Calculated properties

ScHf3Zr2 in P-62m by DFT-PBEsol (remark: without LO-TO splitting) → highest zone-center phonon frequency 218 cm-1
Al1 Ga1 Pd1 Ru1 in No. 47, at the lattice parameters of RuPdZnGa by DFT-PBEsol → calculated band gap 0.00 eV
Ag1 S2 Y1 in No. 10 by vdW-DF-cx (remark: doubtful: it includes the strain energy of another functional's geometry) → formation energy -1.43 eV/atom
Cr3 Si1 in No. 225, uniaxial strain ∥ [001]: +0.8% by DFT-PBEsol → density of states within about 0.2 eV of the Fermi level 0.847 states/eV per atom, mean Fermi velocity 2.936 10⁵ m/s, spin polarisation near the Fermi level -2.47 %, largest spin moment on one atom 0.648 μB, energy relative to the unstrained cell 0.344 meV/atom, uniaxial stress, positive in tension 1.192 GPa
WMo2Ni in I4/mmm by PBEsol+DMFT → calculated band gap 0.00 eV
Al1 Cu1 Ni2 in No. 47 by DFT-HSE06 (remark: doubtful: it includes the strain energy of another functional's geometry) → formation energy -0.36 eV/atom; vs lab value: Al1 Cu1 Ni2 (alloy, Pm-3m): formation enthalpy = -155.6 kJ/mol (high-temperature direct reaction calorimetry)
Se2 Sn1 in No. 43 by DFT-HSE06 (remark: doubtful: it includes the strain energy of another functional's geometry) → formation energy -0.38 eV/atom; vs lab value: Se2 Sn1 (P-3m1): formation enthalpy = -124.7 kJ/mol, or -0.4308 eV/atom (298 K)
Na3 P2 Sb1 Sr3 in No. 189 by DD-RSH-CAM → calculated smallest direct gap 1.693 eV
Ti1 W3 in No. 123 by DFT-r2SCAN → density of states within about 0.2 eV of the Fermi level 0.884 states/eV per atom, mean Fermi velocity 5.032 10⁵ m/s
ordered Mg0.2Zn0.4Hg0.4Te in No. 44 by TM (remark: doubtful: it includes the strain energy of another functional's geometry) → formation energy -0.31 eV/atom
ordered Sr0.75Ca0.25F2 in No. 139 by DFT-r2SCAN → lowest optical phonon at the zone centre (negative if imaginary) 129.6 cm⁻¹
C1 Mn1 Y2 Zn1 in No. 123 by DFT-HSE06 (remark: doubtful: it relaxed to a cell whose proportions differ from the given one's by over 8%) → calculated band gap 0.00 eV
Cl2 Sr1 in No. 164 by rev-vdW-DF2 → volume 31.6 Å³/atom; vs lab value: Cl2 Sr1 (Fm-3m): volume = 28.30 Å³/atom (diffraction)
C4 Cr1 Si1 Ti2 in No. 156 by DFT-PBEsol → net magnetic moment 0.24 μB/atom
AgCuIn2Te4 in I-4, at 4 GPa by PET-OMat-S+D3(BJ) (machine-learned potential) → volume 29.4 Å³/atom
Au1 Ba1 Si1 in No. 51 by PET-OMAD-S (machine-learned potential) → bulk modulus 56 GPa
Ni1 Si2 in No. 58 by WC → density of states within about 0.2 eV of the Fermi level 0.296 states/eV per atom
Co2 In1 Ta1 in No. 225, at the lattice parameters of TaRu2In by r2SCAN+rVV10 → density of states within about 0.2 eV of the Fermi level 0.341 states/eV per atom, mean Fermi velocity 3.622 10⁵ m/s, spin polarisation near the Fermi level 23.85 %, largest spin moment on one atom 1.278 μB
C2 Ga1 V4 Zn1 in No. 187 by DFT-HSE06 → volume 11.7 Å³/atom
Mg1 O1 Se1 in No. 198 by DFT-r2SCAN → volume 14.9 Å³/atom
B1 Sb2 Ti6 in No. 189 by DFT-PBEsol → formation energy -0.60 eV/atom
Mo1 Ni4 in No. 87, (001) plane strained biaxially by -1.5% by SevenNet-0 (machine-learned potential) (remark: without LO-TO splitting) → highest zone-center phonon frequency 255 cm-1
L12 MnNi3 in No. 221, uniaxial strain ∥ [001]: +1% by PET-OMat-S (machine-learned potential) → volume 11.3 Å³/atom; vs lab value: unstrained MnNi3 (Pm-3m): volume = 11.60 Å³/atom (diffraction)
GaAsSSe3 in P1 by DFT-PBEsol → shear modulus (Hill average) 12.17 GPa, Young's modulus (Hill average) 30.46 GPa, Poisson's ratio (Hill average) 0.252, longitudinal speed of sound in a polycrystal 2.841 km/s, transverse speed of sound in a polycrystal 1.637 km/s
V4LiCuC2 in P-6m2 by PET-MAD-S 1.6 (machine-learned potential) → lowest optical phonon at the zone centre (negative if imaginary) 45.64 cm⁻¹
In2 S1 Se1 Te1 in No. 8 by PET-OMat-S+D3(BJ) (machine-learned potential) → lowest optical phonon at the zone centre (negative if imaginary) 34.19 cm⁻¹, mean lattice thermal conductivity at 300 K 1.760 W/(m K), mean lattice thermal conductivity at 300 K with a single isotope of each element 1.772 W/(m K)
Sc3Sn in P63/mmc by r2SCAN+rVV10 → volume 22.6 Å³/atom
delafossite AgAlO2 in R-3m, +3% shear strain between [0001] and [11-20] by PET-OMat-S+D3(BJ) (machine-learned potential) → energy relative to the unstrained cell 0.563 meV/atom, shear stress 0.537 GPa
In3GaS6 in R3 by DFT-r2SCAN → mean electron effective mass 0.10 m_e
Au1 Ge2 In1 La1 in No. 119, at the lattice parameters of LaAuAgGe2 by PBEsol+SOC → calculated band gap 0.00 eV
Mn3Fe in Pm-3m by DFT-r2SCAN → bulk modulus 311 GPa
Al1 Ga2 Sb3 in No. 119, uniaxial strain ∥ [100]: +2.4% by DFT-r2SCAN → lowest optical phonon at the zone centre (negative if imaginary) 59.36 cm⁻¹, mean lattice thermal conductivity at 300 K 36.13 W/(m K), lattice thermal conductivity across the c axis at 300 K 38.35 W/(m K), mean lattice thermal conductivity at 300 K with a single isotope of each element 36.86 W/(m K)